DFT results

| Compound | Symmetry | Theory | Cell volume per atom [A^3/atom] | observed |
|---|---|---|---|---|
| HfPtSi | Pnma | GGA-PBEsol | 15.7 | volume = 15.91 Å³/atom (diffraction) |